DFT results

compound	space group	system	method	remark	result	lab value
PbFeTaO5	C2/c, no. 15	-	PBE+U	-	net spin moment 0.00 μB per atom	-
Zr2InS3	P-3m1	at 0.5 GPa	PBE	-	average DOS within approximately ±0.2 eV of the Fermi level 0.473 states/eV per atom	-
GeSSe	-	sheet	MACE-MPA-0 (machine-learned potential)	-	min. optical phonon freq. at Γ (imag. as negative) 123.1 cm^-1	-
Ga3As2Sb	P3m1	-	HSE06	-	calculated band gap 0.00 eV	-
Sc2SeTe2	-	sheet	MS2	-	E_vac − E_CBM 4.68 eV	-
SrTiO2Se	Pmm2, no. 25	-	SevenNet-0 (machine-learned potential)	doubtful: it relaxed to a cell whose proportions differ from the given one's by over 8%	min. optical phonon freq. at Γ (imag. as negative) -115.7 cm^-1	-
NiMn2Te4	Fd-3m	-	PBE	doubtful	formation energy -0.18 eV/atom	-
Ti2CN	Pmmm, no. 47	P4/mmm ordering	MACE-MPA-0 (machine-learned potential)	-	energy relative to the ordered Pmmm structure -9.272 meV/atom	-
AgTe	P63/mmc	-	PBEsol	-	calculated band gap 0.00 eV	AgTe (orthorhombic, Pnma): band gap 0.73 eV
TiSi	Cmmm	-	LDA	-	average DOS within approximately ±0.2 eV of the Fermi level 0.597 states/eV per atom	-
Al2Se2Te	R3m, no. 160	-	PBE+D3(BJ)	-	average DOS within approximately ±0.2 eV of the Fermi level 0.211 states/eV per atom	-
MnVO4	Cmmm, no. 65	ε_biax = +1% in the (001) plane	PBE	-	longest V bond length in the first coordination shell 1.938 Å; perpendicular strain ε⊥ along the (001) normal -0.692 %	-
Fe6CoPt	P4/mmm, no. 123	-	EAM (force field)	without LO-TO splitting	highest phonon wavenumber at q = 0 (without LO–TO splitting) 324 cm^-1	-
alpha-tin	-	uniaxial strain ε = +0.8% along [001]	PBE+D3(BJ)	without LO-TO splitting	highest phonon wavenumber at q = 0 (without LO–TO splitting) 180 cm^-1	Sn (diamond cubic (alpha-Sn), Fd-3m): highest zone-centre phonon 198 cm⁻¹ (film, 300 K, Raman spectroscopy)
Sn2ZrSiO6	Amm2, no. 38	-	PBEsol	-	hole effective mass (harmonic mean over directions) 0.437 mₑ	-
HfTlAlAs2	P-4m2, no. 115	-	PET-OMat-S (machine-learned potential)	-	elastic stiffness c11 42.50 GPa; elastic stiffness c12 36.79 GPa; elastic stiffness c13 16.25 GPa; elastic stiffness c33 39.21 GPa; elastic stiffness c44 -1.31 GPa	-
MnCuAlSn	P4mm, no. 99	-	PBEsol	-	average DOS within approximately ±0.4 eV of the Fermi level 0.600 states/eV per atom; largest on-site spin moment 2.441 Bohr magnetons	-
NbTi3O8	C2/m, no. 12	ε_biax = -1.2% in the (100) plane	PBEsol	doubtful: the average over energy may be far from the value at the Fermi level itself, and can even change the other way	average DOS within approximately ±0.4 eV of the Fermi level 0.342 states/eV per atom	-
ordered CuIn0.5Al0.5O2	P-6m2, no. 187	uniaxial strain ε = -1% along [0001]	PET-OMat-S (machine-learned potential)	-	strain-induced change in total energy 1.213 meV/atom; σ_uniaxial (tensile > 0) -3.240 GPa	-
Co3GeSi2	Cmmm	+1% biaxial strain in the (010) plane	PBEsol	-	average DOS within approximately ±0.2 eV of the Fermi level 0.869 states/eV per atom; spin polarisation of the electronic states near the Fermi level -52.56 %; largest on-site spin moment 0.559 Bohr magnetons; strain-induced change in total energy 1.481 meV/atom; mean in-plane stress (negative in compression) 2.108 GPa	-
CaScBiTe2Se2	P2/m, no. 10	-	PBEsol	doubtful	me* 0.45 mₑ	-
ordered W0.5Mo0.5S1.25Se0.75	Cm, no. 8	[001]–[010] shear strain: +2.25%	PBE+D3(BJ)	-	me* 0.56 mₑ	-
ordered SrHf0.5Ti0.5O3	I4/m, no. 87	-	r²SCAN	doubtful	hole effective mass (harmonic mean over directions) 1.817 mₑ	-
4H-silicon carbide	P6_3mc, no. 186	+2% biaxial (11-20) strain at constant perpendicular cell length	GFN1-xTB (tight binding)	-	me* 0.54 mₑ	unstrained SiC (4H, P63mc): electron mass 0.36 m_e (conductivity)
SnGe9	R3m	-	GFN1-xTB (tight binding)	doubtful: the k-mesh, or the interpolation on it, may be too coarse	average DOS within approximately ±0.2 eV of the Fermi level 0.056 states/eV per atom	-
ordered AlP0.25As0.75	R3m, no. 160	-	AM05	doubtful: it includes the strain energy of another functional's geometry	formation energy -0.42 eV/atom	-
cubic SrF2	Fm-3m	+2% biaxial strain in the (110) plane	PBEsol	-	min. optical phonon freq. at Γ (imag. as negative) 190.2 cm^-1; relative permittivity εr (electronic contribution, averaged over directions) 2.264; directionally averaged long-wavelength refractive index 1.505	unstrained SrF2 (Fm-3m): refractive index 1.438 (at 589 nm, 298 K); unstrained SrF2 (fluorite, Fm-3m): electronic permittivity 2.07 (80 K)
W2MoReS8	P-6m2	+3% shear strain between [1-100] and [0001]	PBE+D3(BJ)	-	average distance from each atom to its closest neighbor 2.400 Å; minimum distance from S to its nearest neighbors 2.389 Å; longest S bond length in the first coordination shell 2.411 Å	-
HfSSe	P3m1	-3% uniaxial strain along [0001]	PBE+D3(BJ)	-	lattice parameter a 3.664 Å; cell length c 5.747 Å; mass per unit volume 7.194 g cm⁻³; average distance from each atom to its closest neighbor 2.576 Å; minimum distance from Hf to its nearest neighbors 2.532 Å; longest Hf bond length in the first coordination shell 2.664 Å	-
CoAl (cobalt aluminide)	P2_13, no. 198	-	r²SCAN	doubtful: so small a gap may close between the k-points	calculated band gap 0.05 eV	CoAl (Pm-3m): band gap 0 eV (metallic, no gap)
YScSi2O7	C2, no. 5	ε_biax = +2% in the (010) plane	PBE0	-	calculated band gap 7.41 eV	-
Sc5BN6	R32, no. 155	-	WC	doubtful: it includes the strain energy of another functional's geometry	formation energy -1.82 eV/atom	-